compound & space group & theory & result \\
\hline
orthorhombic Y2GaTaO7 & Imma, #74 & a hybrid's calculation of manganese's light (HSE06 ΔSCF on r2SCAN+U's structure, scaled to measurement) & spectral position of the Mn(IV) ²E line 1.83 eV \\
ZnTe, doped with 10^16.75 cm⁻³ P, grown at 700 °C with anion share 0.4 & - & HSE (33% exact exchange) defect energies in mass action & log₁₀ of the valence-band hole concentration in cm⁻³ 16.73; supersaturation expressed as a chemical potential difference -0.750 eV \\